First-principles data

* Ba4SrO5 (I4/m), +2.25% shear strain between [110] and [001]: r2SCAN meta-GGA (remark: without LO-TO splitting) maximum zone-center phonon frequency (no LO-TO splitting) 309 cm^-1
* Sc$_{4}$PdNi$_{2}$Cu (R$\bar{3}$m), -0.5% biaxial strain in the (10-10) plane: DFT (PBEsol) (remark: without LO-TO splitting) maximum zone-center phonon frequency (no LO-TO splitting) 260 cm^-1
* In$_{3}$P$_{2}$Sb (I$\bar{4}$m2), at 3 GPa: DFT (PBEsol) (remark: without LO-TO splitting) maximum zone-center phonon frequency (no LO-TO splitting) 318 cm^-1; vs experiment: In3P2Sb (alloy, F-43m): highest zone-centre phonon = 295 cm⁻¹ (film, room-temperature Raman scattering)
* Sr2CuO4 (I4/mmm), at 16 GPa: HSE06 hybrid DFT (remark: without LO-TO splitting) maximum zone-center phonon frequency (no LO-TO splitting) 682 cm^-1
* LaYTa$_{2}$O$_{8}$ (P2), -1.2% biaxial strain in the (001) plane: DFT (PBEsol) (remark: without LO-TO splitting) maximum zone-center phonon frequency (no LO-TO splitting) 801 cm^-1
* geikielite (MgTiO$_{3}$): DFT (PBEsol) (remark: without LO-TO splitting) maximum zone-center phonon frequency (no LO-TO splitting) 702 cm^-1; vs experiment: highest zone-centre phonon = 714 cm⁻¹ (powder, 293 K, Raman spectroscopy)
* Pt$_{8}$AgAu (P2/m): r2SCAN meta-GGA (remark: without LO-TO splitting) maximum zone-center phonon frequency (no LO-TO splitting) 204 cm^-1
* beta1-Cu$_{3}$Al (Fm$\bar{3}$m): AM05 (remark: without LO-TO splitting) maximum zone-center phonon frequency (no LO-TO splitting) 301 cm^-1
* Ga$_{5}$AlP$_{6}$ (P3m1): DFT (PBEsol) (remark: without LO-TO splitting) maximum zone-center phonon frequency (no LO-TO splitting) 450 cm^-1
* Ru$_{3}$Mo$_{3}$Al$_{2}$ (R32): DFT (PBEsol) (remark: without LO-TO splitting) maximum zone-center phonon frequency (no LO-TO splitting) 342 cm^-1
* Ba$_{3}$In$_{2}$O$_{5}$Se (P4/mmm): SevenNet-0 (machine-learned potential) (remark: without LO-TO splitting) maximum zone-center phonon frequency (no LO-TO splitting) 625 cm^-1
* ordered Cs$_{0.5}$Rb$_{0.5}$CaAs$_{0.5}$Sb$_{0.5}$ (P4mm): DFT (PBEsol) (remark: without LO-TO splitting) maximum zone-center phonon frequency (no LO-TO splitting) 207 cm^-1
* B$_{4}$P$_{3}$Sb (P3m1), -0.5% uniaxial strain along [1-100]: PET-OMat-S (machine-learned potential) (remark: without LO-TO splitting) maximum zone-center phonon frequency (no LO-TO splitting) 756 cm^-1
* AuCuF$_{6}$ (R$\bar{3}$): PET-MAD-S 1.6 (machine-learned potential) (remark: without LO-TO splitting) maximum zone-center phonon frequency (no LO-TO splitting) 543 cm^-1
* CuHg$_{2}$AlSe$_{4}$ (I$\bar{4}$2m): PET-OMat-S (machine-learned potential) (remark: without LO-TO splitting) maximum zone-center phonon frequency (no LO-TO splitting) 319 cm^-1
* 1T-SnS$_{2}$, +0.75% shear strain between [0001] and [11-20]: r²SCAN+D3(BJ) (remark: without LO-TO splitting) maximum zone-center phonon frequency (no LO-TO splitting) 345 cm^-1; vs experiment: unstrained SnS2 (P-3m1): highest zone-centre phonon = 339 cm⁻¹ (single crystal, room-temperature far-infrared reflectivity)
* SrIn2O4 (Pnma), +1.6% biaxial strain in the (001) plane: DFT (PBEsol) (remark: without LO-TO splitting) maximum zone-center phonon frequency (no LO-TO splitting) 587 cm^-1
* GaCl (Cmcm), -0.8% uniaxial strain along [001]: PET-OMat-S+D3(BJ) (machine-learned potential) (remark: doubtful: it relaxed to a cell whose proportions differ from the given one's by over 8%; without LO-TO splitting) maximum zone-center phonon frequency (no LO-TO splitting) 322 cm^-1
* BaZn$_{2}$Ni (R$\bar{3}$m): MACE-MPA-0 (machine-learned potential) (remark: without LO-TO splitting) maximum zone-center phonon frequency (no LO-TO splitting) 183 cm^-1
* HfTi2SiO8 (Imm2): DFT (PBEsol) (remark: without LO-TO splitting) maximum zone-center phonon frequency (no LO-TO splitting) 837 cm^-1
* K4AuI2Cl (P2/m): MACE-MPA-0+D3(BJ) (machine-learned potential) (remark: without LO-TO splitting) maximum zone-center phonon frequency (no LO-TO splitting) 143 cm^-1
* RbBaHgBi (F$\bar{4}$3m): PET-MAD-S 1.6 (machine-learned potential) (remark: without LO-TO splitting) maximum zone-center phonon frequency (no LO-TO splitting) 88 cm^-1
* W$_{3}$S$_{5}$Se (P3m1): GFN1-xTB (tight binding) (remark: doubtful: it relaxed to a cell whose proportions differ from the given one's by over 8%; without LO-TO splitting) maximum zone-center phonon frequency (no LO-TO splitting) 445 cm^-1
* La$_{3}$AlS (Pm$\bar{3}$m): MACE-MPA-0 (machine-learned potential) (remark: without LO-TO splitting) maximum zone-center phonon frequency (no LO-TO splitting) 315 cm^-1
* brownmillerite Ba$_{2}$In$_{2}$O$_{5}$, +1% biaxial strain in the (001) plane: r2SCAN meta-GGA (remark: without LO-TO splitting) maximum zone-center phonon frequency (no LO-TO splitting) 635 cm^-1
* ordered Rb$_{0.5}$Na$_{0.5}$Mg$_{0.25}$Zn$_{0.75}$As (Fmm2), at 3 GPa: PET-OMat-S+D3(BJ) (machine-learned potential) (remark: without LO-TO splitting) maximum zone-center phonon frequency (no LO-TO splitting) 317 cm^-1
* ordered GeS$_{0.4}$Se$_{0.6}$ (I4/mmm): rev-vdW-DF2 (remark: without LO-TO splitting) maximum zone-center phonon frequency (no LO-TO splitting) 204 cm^-1
* delta′-NbN (P6$_{3}$/mmc), +1.6% uniaxial strain along [0001]: HSE12 (remark: without LO-TO splitting) maximum zone-center phonon frequency (no LO-TO splitting) 692 cm^-1
* TiRhAs (F$\bar{4}$3m): optB88-vdW (remark: without LO-TO splitting) maximum zone-center phonon frequency (no LO-TO splitting) 240 cm^-1
* ordered Mg$_{0.4}$Zn$_{0.6}$S$_{0.2}$Se$_{0.8}$ (R3m), +1.6% biaxial strain in the (10-10) plane, other dimensions held: DFT (PBEsol) (remark: without LO-TO splitting) maximum zone-center phonon frequency (no LO-TO splitting) 319 cm^-1
* La4N2O3 (C2/m): MACE-MPA-0 (machine-learned potential) (remark: without LO-TO splitting) maximum zone-center phonon frequency (no LO-TO splitting) 537 cm^-1
* ordered PbS$_{0.25}$Se$_{0.75}$ (R$\bar{3}$m): DFT (PBEsol) (remark: without LO-TO splitting) maximum zone-center phonon frequency (no LO-TO splitting) 203 cm^-1